MACE-MPA-0 (machine-learned potential) predicts that Ba5Bi2OSe [P4/mmm] has a cell volume per atom of 39.1 Å³ per atom.

SOGGA gives Al3BNP3 [Cm] (under an applied pressure of 4 GPa) a cell volume per atom of 14.8 Å³ per atom.

r2SCAN+rVV10 predicts that Sr2SnPbBr8 [C2/m] has a cell volume per atom of 35.5 Å³ per atom.

r2SCAN+rVV10 predicts that 1T-PdSe2 [P-3m1] has a cell volume per atom of 19.9 Å³ per atom. Measurements on PdSe2 (Pbca) find a volume of 21.20 Å³/atom (diffraction).